Simulation summary

Within GGA-PBEsol, MgSiAsP (I2₁2₁2₁, #24) ((1,1) superlattice) is found to have a direction-averaged hole mass mh (harmonic mean) of 0.280 mₑ, a GH of 29.39 GPa, a polycrystalline Young's modulus (Hill) of 77.16 GPa, a maximum zone-centre vibrational frequency of the computational cell of 464.6 cm-1, an isotropic Poisson ratio (VRH) of 0.313 and a longitudinal wave velocity of the polycrystalline aggregate of 6.005 km/s. Within GGA-PBEsol, FeRuAlP (Pmm2) (2 + 2 superlattice) is found to have a density of states N(E) averaged over approximately EF ± 0.4 eV of 0.674 states/eV per atom, a spin polarization ratio near the Fermi energy of -20.62 % and a highest spin moment of any atom of 1.843 μ_B. WTiSi₂O₈ (Imm2, #44) ((1,1) superlattice) was studied in MS1, where its density of states N(E) averaged over approximately EF ± 0.4 eV equals 0.295 states/eV per atom, its spin polarization ratio near the Fermi energy equals 31.78 % and its highest spin moment of any atom equals 0.436 μ_B. Within r²SCAN, Zn₂TeSe (I4̄2d, #122) is found to have a direction-averaged hole mass mh (harmonic mean) of 0.298 mₑ. Within v2-sregTM, CoF2 (P42/mnm) is found to have a total magnetic moment per atom of 1.00 μ_B/atom. Within rev-vdW-DF2, WMo₃Te₂S₂Se₄ (Pm, #6) ((4,4) superlattice) is found to have a ΔEf of -0.60 eV per atom. SrNa₂Se₂ (P3̄m1, #164) was studied in r²SCAN, where its theoretical energy gap equals 3.05 eV. Within r2SCAN+rVV10, MnPtSe2S2 (Cm) (1 + 1 superlattice) is found to have an average nearest-neighbor distance around Se (CN = 3) of 2.490 angstrom and an average nearest-neighbor distance around S (CN = 3) of 2.393 angstrom. Within PET-OMat-S (machine-learned potential), Ni₂Cr₂WMo (Pmma, #51) ((2,2) superlattice) is found to have a bulk modulus B0 of 242 GPa. CrVB₂ (C2/m, #12) ((2,2) superlattice) was studied in RPA@r2SCAN, where its ΔEf equals -0.67 eV per atom. Within HSE, BaSrS6 (Pc) (2 + 2 superlattice) (remark: doubtful: the cells may differ in a second way, such as a distortion that only some of them made, so their differences needn't come from the stated change) is found to have an average nearest-neighbor distance around Sr (CN = 9) of 3.230 angstrom. Within r2SCAN+rVV10, a two-dimensional (2D) nanosheet of SnGeTe₂ (parallel bilayer, Sn over a deeper Te site of the adjacent layer) is found to have a unit cell dimension a of 4.171 angstrom, a mean NN distance of 2.864 angstrom, a separation of the outermost nuclei along the surface normal of 13.35 angstrom and a center-to-center interlayer distance of 7.974 angstrom. Within r²SCAN, GaYCO (P6₃mc, #186) is found to have a V/N of 13.7 Å3/atom. Within BEEF-vdW, AlPd₂Ca (Pmmn, #59) is found to have a theoretical energy gap of 0.00 eV. Within r²SCAN, ZnZrHfN (C2/m, #12) ((2,2) superlattice) is found to have a ΔEf of -1.12 eV per atom. Ca₆SiGeO₂ (P4/mmm, #123) ((2,2) superlattice) was studied in r2SCAN+D3(BJ)-ATM, where its theoretical energy gap equals 0.18 eV. As measured, Ca6SiGeO2 (alloy, Pnma) has a band gap of 0.84 eV (diffuse reflectance). Within PBEsol+DMFT, Ag₂AuNi (R3m, #160) is found to have a largest paramagnetic-state d-shell local moment at long times of 0.504 μ_B, a largest instantaneous d-shell moment m_inst of 1.026 μ_B and a mass enhancement factor of 2.741. Within r²SCAN, delafossite silver aluminum oxide (R3̄m, #166) is found to have a V/N of 11.0 Å3/atom. Experiment gives AgAlO2 (P63/mmc) a volume of 11.09 Å³/atom (diffraction). Rh₂La₂B₂CN (P4mm, #99) ((1,1) superlattice) was studied in PBEsol+DMFT, where its theoretical energy gap equals 0.00 eV. Within r²SCAN, AgLuTe₂ (P3̄m1, #164) is found to have a V/N of 28.1 Å3/atom. Within mBJ, NaLiSc2S4 (P3m1) (2 + 2 superlattice) is found to have a threshold energy for strong absorption (10 per micrometer) of 3.199 eV, a reflectivity at 589 nm of 19.40 %, an optical constant n at 589 nm of 2.575, a k at 589 nm of 0.000, an optical constant n at 193 nm of 1.348 and a k at 193 nm of 1.642. Ti₂ON (P6̄2m, #189) ((1,1) superlattice) was studied in SevenNet-l3i5 (machine-learned potential), where its bulk modulus B0 equals 172 GPa. Within HSE06+D3(BJ), WMoZr₂Se₈ (Pm, #6) ((1,1) superlattice) is found to have a theoretical energy gap of 0.00 eV. Within HSE, Pt₂Ni₃Co₃ (Pmmn, #59) ((2,2) superlattice) is found to have a theoretical energy gap of 0.00 eV.